crystal; symmetry; system; experiment; method; remark; result
Ga₂GeO₅; C2/c; -; -; HSE; -; calculated smallest direct gap 3.480 eV
BaLi₄P₂ (barium lithium phosphide); Cmmm; -; -; r2SCAN+D3(BJ); doubtful: the gap is so narrow that the bands may be crossed or inverted; calculated smallest direct gap 0.347 eV
RbMgAuTe₂ (rubidium magnesium gold telluride); I4̄m2; at the lattice parameters of RbMgAgTe₂; -; r²SCAN; -; calculated smallest direct gap 1.229 eV
BaSeF₆; C2; at the lattice parameters of BaSF₆; -; HSE12s; -; "calculated smallest direct gap 6.465 eV; median energy of the optical transitions 11.88 eV"
MgGeAs₂; I4̄2d; ε_biax = -1.2% in the (100) plane; -; PBE0-1/3; -; calculated smallest direct gap 2.688 eV
MgBi₂O₆ (magnesium bismuth oxide); P4₂/mnm; uniaxially strained by +1.5% along [110]; unstrained MgBi2O6 (trirutile, P42/mnm): band gap 1.61 eV; B3PW91; -; calculated smallest direct gap 1.289 eV
BaPbSc4O8; F-43m; -; -; B3LYP; -; calculated smallest direct gap 4.641 eV
V₂MoO₈ (vanadium molybdenum oxide); Cmm2; -; -; HSE; -; "calculated smallest direct gap 2.557 eV; hole mass (harmonic mean over directions) 1.814 m_e; median energy of the optical transitions 6.001 eV"
C4H12Ag2N4O8Pt; P21/c; at 1.5 GPa; -; HSE06+D3; -; calculated smallest direct gap 2.681 eV
Sr₃Bi₂Se₆ (strontium bismuth selenide); R3̄m; -; -; r2SCAN+rVV10; -; calculated smallest direct gap 0.945 eV
Tl₃WO₃F₃; R3; under 4 GPa; -; AM05; -; calculated smallest direct gap 3.393 eV
W₂MoSe₆ (tungsten molybdenum selenide); P6̄m2; under 2 GPa; -; DD-RSH-CAM; -; calculated smallest direct gap 1.803 eV
BaTi₂SnO₆ (barium titanium tin oxide); P4/mmm; -; -; r²SCAN; -; calculated smallest direct gap 1.804 eV
SnI₄ (tin iodide); I4̄2m; -; SnI4 (Pa-3): optical gap 2.6 eV (film, UV-vis absorption); N12-SX; -; calculated smallest direct gap 2.697 eV
Ba2SrSn2O7; I4/mmm; -; -; BLYP+D3; -; calculated smallest direct gap 2.392 eV
BaSrPb₂S₄ (barium strontium lead sulfide); P2/m; -; -; GGA-PBEsol; -; calculated smallest direct gap 1.594 eV
KCN; R3m; -; -; DFT-LDA; -; calculated smallest direct gap 5.336 eV
SnB2O3F2; P31m; -; -; GGA-PBEsol; -; calculated smallest direct gap 4.673 eV
SiSn; P3m1; ε_biax = -1.5% in the (0001) plane; -; HSE; -; calculated smallest direct gap 1.285 eV
Hf₂PtS₆ (hafnium platinum sulfide); C2/m; under 6 GPa; -; r2SCAN+rVV10; -; calculated smallest direct gap 0.936 eV
InGa₃N₄ (indium gallium nitride); R3m; -; InGa3N4 (alloy, P63mc): band gap 2.55 eV (film, 105 nm, 295 K, optical transmission); DD-RSH-CAM; -; calculated smallest direct gap 1.801 eV
InGaO3; Cmc21; -; InGaO3 (β-Ga2O3 type, C2/m): band gap 3.3 eV (approximate); HSE06+D3; -; calculated smallest direct gap 3.533 eV
BaSiP₂O₈; C2/m; ε_biax = -2.4% in the (001) plane; -; HSE; -; "calculated smallest direct gap 7.474 eV; mean in-plane stress, positive in tension -7.091 GPa"
C₁₀H₆Ga₂F₄N₄; C2/m; uniaxially strained by -1.5% along [001]; -; HSE06+D3(BJ); -; calculated smallest direct gap 4.956 eV
SrAgAsS4; I-4; -; -; HSE; -; calculated smallest direct gap 3.054 eV
Rb5AuO2Se; P4/mmm; -; -; GW (G₀W₀@HSE06); -; calculated smallest direct gap 2.898 eV
BeMgHgSe₃ (beryllium magnesium mercury selenide); Cm; -; -; B3LYP; -; calculated smallest direct gap 2.494 eV
HgIn₂S₄ (mercury indium sulfide); I4̄; -; HgIn2S4 (Fd-3m): smallest direct gap 1.75 eV (optical reflection); HSE06@PBE; -; calculated smallest direct gap 1.999 eV
Ag₂SbInTe₄; C2; at the lattice parameters of Ag₂SbGaTe₄; -; r2SCAN0; -; calculated smallest direct gap 2.055 eV
C₆Br₄S₄; P2₁/c; -; -; GW (G₀W₀@r2SCAN); -; calculated smallest direct gap 3.051 eV
Sr₃V₂O₈ (strontium vanadium oxide); C2; ε_biax = -1.6% in the (001) plane; unstrained Sr3V2O8 (R-3m): band gap 3.45 eV (powder, 295 K, UV-visible diffuse reflectance); HSE; -; calculated smallest direct gap 5.440 eV
Cs₂SiH₆; Fm3̄m; -; -; BLYP; -; calculated smallest direct gap 2.733 eV